{"formula": "YMgAl", "sg": "Imma", "xc": "DFT-r2SCAN", "density of states within about 0.2 eV of the Fermi level [states/eV per atom]": 0.678, "Drude plasma energy (mean over directions) [eV]": 4.038, "resistivity times mean free path, ρλ (mean over directions) [10⁻¹⁶ Ω m²]": 15.41}
{"formula": "D022 VPt3", "sg": "I4/mmm", "case": "+0.75% uniaxial strain along [110]", "measured": "unstrained VPt3 (phase not stated): ordered moment 1 μB (for V, 1.7 K, atomically ordered)", "xc": "SOGGA11", "density of states within about 0.2 eV of the Fermi level [states/eV per atom]": 0.997, "mean Fermi velocity [10⁵ m/s]": 2.849, "largest spin moment on one atom [μB]": 0.000, "energy relative to the unstrained cell [meV/atom]": 0.756, "uniaxial stress, positive in tension [GPa]": 2.425}
{"formula": "γ′-Ni3Al", "case": "[001] axis strained uniaxially by +1%", "measured": "unstrained Ni3Al (cubic Cu3Au type (L1_2), Pm-3m): ordered moment 0.075 μB (for Ni, magnetisation)", "xc": "DFT-r2SCAN", "density of states within about 0.2 eV of the Fermi level [states/eV per atom]": 0.559, "mean Fermi velocity [10⁵ m/s]": 3.147, "spin polarisation near the Fermi level [%]": -62.62, "largest spin moment on one atom [μB]": 0.349, "energy relative to the unstrained cell [meV/atom]": 0.537, "uniaxial stress, positive in tension [GPa]": 1.558}
{"formula": "As2 B3 In1 Sb2", "sg": "#8", "xc": "DFT (LDA)", "density of states within about 0.2 eV of the Fermi level [states/eV per atom]": 0.168}
{"formula": "Nb6 Ti1 V1", "sg": "#123", "xc": "DFT-PBEsol", "density of states within about 0.2 eV of the Fermi level [states/eV per atom]": 1.668}
{"formula": "Mg3Ca", "sg": "Fm-3m", "xc": "DFT-HSE06", "density of states within about 0.2 eV of the Fermi level [states/eV per atom]": 0.466, "mean Fermi velocity [10⁵ m/s]": 8.121}
{"formula": "Ge2 Ni3 Ru3 Si1", "sg": "#189", "xc": "DFT (LDA)", "density of states within about 0.2 eV of the Fermi level [states/eV per atom]": 0.918}
{"formula": "BaIrGe", "sg": "P4/nmm", "case": "+1.5% biaxial strain in the (001) plane", "xc": "HLE17", "density of states within about 0.2 eV of the Fermi level [states/eV per atom]": 0.688}
{"formula": "IrNi", "sg": "P4/mmm", "xc": "DFT-HSE06", "density of states within about 0.2 eV of the Fermi level [states/eV per atom]": 0.724, "mean Fermi velocity [10⁵ m/s]": 5.368}
{"formula": "Pt1 Rh1 Ru1 W1", "sg": "#47", "xc": "DFT-HSE06", "density of states within about 0.2 eV of the Fermi level [states/eV per atom]": 0.565, "mean Fermi velocity [10⁵ m/s]": 4.735}
{"formula": "Ga1 Ge1 Mn1", "sg": "#129", "case": "[100] axis strained uniaxially by -0.8%", "measured": "unstrained Ga1 Ge1 Mn1 (Cu2Sb type, P4/nmm): ordered moment 1.66 μB (for Mn, M(I) site)", "xc": "LDA+SOC", "density of states within about 0.2 eV of the Fermi level [states/eV per atom]": 0.725, "largest spin moment on one atom [μB]": 2.056, "largest orbital moment on one atom, in size [μB]": 0.029}
{"formula": "Ir3 La1 Rh2", "sg": "#191", "xc": "optB88-vdW", "density of states within about 0.2 eV of the Fermi level [states/eV per atom]": 1.265}
{"formula": "Ba4 Cd1 Zn1", "sg": "#65", "xc": "vdW-DF3-opt1", "density of states within about 0.2 eV of the Fermi level [states/eV per atom]": 1.071}
{"formula": "B2 Fe1 Ni3", "sg": "#42", "xc": "r²SCAN-L", "remark": "not the ground state", "density of states within about 0.2 eV of the Fermi level [states/eV per atom]": 0.750, "spin polarisation near the Fermi level [%]": -33.42, "largest spin moment on one atom [μB]": 2.215}
{"formula": "Ni2 Si1 Zr2", "sg": "#71", "xc": "DFT-PBEsol", "density of states within about 0.2 eV of the Fermi level [states/eV per atom]": 0.870, "shear modulus (Hill average) [GPa]": 55.46, "Young's modulus (Hill average) [GPa]": 150.1, "Drude plasma energy (mean over directions) [eV]": 3.982, "resistivity times mean free path, ρλ (mean over directions) [10⁻¹⁶ Ω m²]": 10.83, "Poisson's ratio (Hill average)": 0.353}
{"formula": "Al1 Co3 Ge2", "sg": "#191", "case": "fixed SnCo3Ge2 cell", "xc": "HSE03", "density of states within about 0.2 eV of the Fermi level [states/eV per atom]": 0.270, "spin polarisation near the Fermi level [%]": -18.08, "largest spin moment on one atom [μB]": 0.625}
{"formula": "AlInPBi", "sg": "Pmm2", "xc": "DFT (LDA)", "density of states within about 0.2 eV of the Fermi level [states/eV per atom]": 0.043}
{"formula": "AlB2-type TaB2", "xc": "MS2", "density of states within about 0.2 eV of the Fermi level [states/eV per atom]": 0.336, "mean Fermi velocity [10⁵ m/s]": 8.886}
{"formula": "Al3 Au1 Cu2 Zr3", "sg": "#189", "xc": "DFT-r2SCAN", "density of states within about 0.2 eV of the Fermi level [states/eV per atom]": 0.327}
{"formula": "Nb2 Ni1", "sg": "#140", "xc": "TM", "density of states within about 0.2 eV of the Fermi level [states/eV per atom]": 1.166}
{"formula": "Ag1 Bi1 O4 Zn1", "sg": "#82", "xc": "TASK", "density of states within about 0.2 eV of the Fermi level [states/eV per atom]": 0.257}
{"formula": "N2 Nb1 Ti2 W1", "sg": "#99", "xc": "TM", "density of states within about 0.2 eV of the Fermi level [states/eV per atom]": 0.895}
{"formula": "Zr2Se", "sg": "P-3m1", "xc": "WC", "density of states within about 0.2 eV of the Fermi level [states/eV per atom]": 0.365, "mean Fermi velocity [10⁵ m/s]": 2.987}
{"formula": "HfTiCN", "sg": "I41md", "case": "on the lattice of HfZrCN", "xc": "r²SCAN+SOC", "density of states within about 0.2 eV of the Fermi level [states/eV per atom]": 0.337}
{"formula": "Ti2Zr3WC3", "sg": "P3m1", "xc": "SOGGA", "density of states within about 0.2 eV of the Fermi level [states/eV per atom]": 0.799}
{"formula": "LaRu2Ga3", "sg": "P6/mmm", "xc": "MS2", "density of states within about 0.2 eV of the Fermi level [states/eV per atom]": 0.799}
{"formula": "MnAgZnIn", "sg": "P4mm", "xc": "DFT-r2SCAN", "remark": "doubtful", "density of states within about 0.2 eV of the Fermi level [states/eV per atom]": 0.372, "spin polarisation near the Fermi level [%]": -36.52}
{"formula": "F6 Ni1 Rh1", "sg": "#148", "case": "ε_biax = -2.4% in the (0001) plane", "xc": "DFT-PBEsol", "density of states within about 0.2 eV of the Fermi level [states/eV per atom]": 0.801, "spin polarisation near the Fermi level [%]": -50.14, "largest spin moment on one atom [μB]": 1.737, "energy relative to the unstrained cell [meV/atom]": 2.542, "mean in-plane stress, positive in tension [GPa]": -1.447}
{"formula": "Ti1 V1", "sg": "#11", "xc": "WC", "density of states within about 0.2 eV of the Fermi level [states/eV per atom]": 1.643, "mean Fermi velocity [10⁵ m/s]": 2.208, "Drude plasma energy (mean over directions) [eV]": 4.638, "resistivity times mean free path, ρλ (mean over directions) [10⁻¹⁶ Ω m²]": 6.702}
{"formula": "Ba1 Cu1 Ga1 Ni1", "sg": "#160", "case": "fixed BaIrNiGa cell", "xc": "DFT-PBEsol", "density of states within about 0.2 eV of the Fermi level [states/eV per atom]": 0.700, "mean Fermi velocity [10⁵ m/s]": 4.188, "Drude plasma energy (mean over directions) [eV]": 4.415, "Drude plasma energy (in the basal plane) [eV]": 5.037, "Drude plasma energy (along c) [eV]": 2.782, "resistivity times mean free path, ρλ (mean over directions) [10⁻¹⁶ Ω m²]": 12.90}
{"formula": "SrCa2LaRh", "sg": "P4/mmm", "xc": "DFT (LDA)", "density of states within about 0.2 eV of the Fermi level [states/eV per atom]": 0.840}
{"formula": "Mn5 W1", "sg": "#12", "xc": "DFT-PBEsol", "density of states within about 0.2 eV of the Fermi level [states/eV per atom]": 1.352, "spin polarisation near the Fermi level [%]": 40.30, "largest spin moment on one atom [μB]": 1.704}